HSE06@PBE predicts that an atomically thin sheet of β-OPb (2-layer-thick film) has a computed lowest direct bandgap of 3.589 eV. When bulk OPb (P4/nmm) is measured, the smallest direct gap is 2.84 eV (300 K, optical absorption).

PBEsol gives the HfO₄Zr (110) surface (I4₁/a) (thickness t = 5.4 Å) a computed lowest direct bandgap of 2.902 eV.

HSE06@PBE predicts that the (010) surface of CdHgZnTe3 (Imm2) (6.7 Å film) has a computed lowest direct bandgap of 1.870 eV.

HSE06 predicts that the AlB₃N₄ (112̄0) surface (P3m1) (thickness t = 4.1 Å) has a computed lowest direct bandgap of 2.982 eV.

HSE06@PBE predicts that the LuRbSe₂ (112̄0) surface (R3̄m) (thickness t = 4.2 Å) has a computed lowest direct bandgap of 3.418 eV.

HSE06 gives an atomically thin sheet of MoS₃SeW (Pm) (2-layer-thick film) a computed lowest direct bandgap of 1.865 eV.

HSE06@PBE predicts that the diamond cubic Si (111) surface (Fd3̄m) (H-terminated 15.8 Å slab) has a computed lowest direct bandgap of 2.284 eV. In experiments on bulk Si (Fd-3m), the smallest direct gap is 3.4 eV (298 K, at Γ).

HSE06 predicts that the CFO₃RbSr (112̄0) surface (P6̄m2) (thickness t = 5.3 Å) has a computed lowest direct bandgap of 4.961 eV.

HSE06@PBE predicts that the BaPbS₂ (112̄0) surface (R3̄m) (thickness t = 4.3 Å) has a computed lowest direct bandgap of 3.241 eV.

LDA predicts that the Al₂As₅Ga₃ (100) surface (Imm2) (thickness t = 4.1 Å) has a computed lowest direct bandgap of 1.765 eV. As measured, Al0.40Ga0.60As (alloy, F-43m) has a band gap of 1.92 eV (film, 296 K, band-edge photoluminescence peak energy, composition by AES).

LDA predicts that a sheet of GeBiSbSe4 (R3m) (1 layer) (remark: doubtful: the gap is so narrow that the bands may be crossed or inverted) has a computed lowest direct bandgap of 0.468 eV.

HSEsol predicts that an atomically thin sheet of BN (P6̄m2) (3-layer-thick film) has a computed lowest direct bandgap of 5.914 eV. In the lab, BN (hexagonal (layered), P63/mmc) shows a smallest direct gap of 6.42 eV (film, 300 K, photocurrent excitation spectroscopy).

HSE06 gives Ge₂Sc₂Se₅ (P3̄m1) a computed lowest direct bandgap of 1.168 eV.

WC gives the (001) surface of TiO2 (Pnma) (9.1 Å film) a computed lowest direct bandgap of 2.610 eV. Measurements on bulk TiO2 (anatase, I41/amd) find a smallest direct gap of 3.98 eV (experiment quoted from earlier work).

HSE06@PBE gives the (100) surface of HfSiO4 (I-4m2) (3.7 Å film) a computed lowest direct bandgap of 5.813 eV.

HSE06@PBE gives the CdSe₃Zn₂ (101̄0) surface (P6₃mc) (thickness t = 10.6 Å) a computed lowest direct bandgap of 2.246 eV.